{"compound": "PbFe4O7", "space_group": "C2/c", "method": "PBE+U", "mean atomic volume [A^3/atom]": 15.5}
{"compound": "ordered Cd0.5Zn0.5S", "space_group": "No. 156", "system": "ε_[11-20] = +1%, uniaxial", "method": "Stillinger-Weber (force field)", "mean atomic volume [A^3/atom]": 22.3}
{"compound": "AlNb", "space_group": "No. 65", "method": "revTPSS", "mean atomic volume [A^3/atom]": 16.5}
{"compound": "CrB-type AlZr", "space_group": "No. 63", "method": "DFT (PBE)", "mean atomic volume [A^3/atom]": 19.9}
{"compound": "VTiNb2O8", "space_group": "No. 8", "system": "ε_[010] = -0.75%, uniaxial", "method": "MACE-MPA-0 (machine-learned potential)", "mean atomic volume [A^3/atom]": 13.4}
{"compound": "GaB3N2P2", "space_group": "No. 38", "method": "PET-MAD-S 1.6 (machine-learned potential)", "mean atomic volume [A^3/atom]": 10.4}
{"compound": "sodium lanthanum oxide", "space_group": "No. 166", "method": "PBE+D3", "mean atomic volume [A^3/atom]": 16.2}
{"compound": "1T-SnSe2", "space_group": "P-3m1", "experiment": "volume = 25.64 Å³/atom (diffraction)", "method": "PBE+D3(BJ)", "mean atomic volume [A^3/atom]": 25.5}
{"compound": "Al2SeS", "space_group": "R3m", "system": "R3m order with 0% unlike pairs", "method": "PBE+D3(BJ)", "mean atomic volume [A^3/atom]": 22.9}
{"compound": "Co2GdKO6", "space_group": "No. 123", "method": "MACE-MPA-0 (machine-learned potential)", "mean atomic volume [A^3/atom]": 11.1}
{"compound": "Mo3ReS8", "space_group": "Pmm2", "system": "-3% biaxial strain in the (010) plane", "method": "GFN1-xTB (tight binding)", "remark": "doubtful: it relaxed to a cell whose proportions differ from the given one's by over 8%", "mean atomic volume [A^3/atom]": 16.8}
{"compound": "Sn2CuAu", "space_group": "No. 164", "system": "ε_[1-100] = +1.5%, uniaxial", "method": "DFT (PBE)", "mean atomic volume [A^3/atom]": 21.5}
{"compound": "Rb2TeCl3I3", "space_group": "No. 160", "method": "DFT (PBEsol)", "mean atomic volume [A^3/atom]": 37.9}
{"compound": "ordered Ga0.5Al0.5N", "space_group": "No. 156", "system": "ε_[0001] = +2%, uniaxial", "method": "revPBE+D3(BJ)", "mean atomic volume [A^3/atom]": 11.0}
{"compound": "Cu3BiS3", "space_group": "No. 148", "system": "(0001) in-plane biaxial strain of -0.8%", "experiment": "unstrained Cu3BiS3 (P212121): volume = 19.26 Å³/atom (diffraction)", "method": "DFT (PBE)", "mean atomic volume [A^3/atom]": 19.0}
{"compound": "Mo2SSe3", "space_group": "P-6m2", "method": "r2SCAN+D3(BJ)-ATM", "mean atomic volume [A^3/atom]": 20.1}